DFT results

## Ba1 Ca1 Si4 in P-3m1, No. 164
PBE results
remark: without LO-TO splitting
top optical phonon: 410 cm-1

## rocksalt MgO, +1.5% uniaxial strain along [110]
CHGNet 0.3.0 (machine-learned potential) results
volume: 9.7 Å³/atom
experimental value: unstrained MgO (Fm-3m): volume = 9.34 Å³/atom (296 K, diffraction)

## GeSb2SeTe3, sheet, -1.2% biaxial strain in its plane
PBEsol results
mean electron mass: 0.10 m_e

## As3 Ga5 P1 Sb1 in Cm, No. 8
r²SCAN results
hole mass (harmonic mean over directions): 0.123 m_e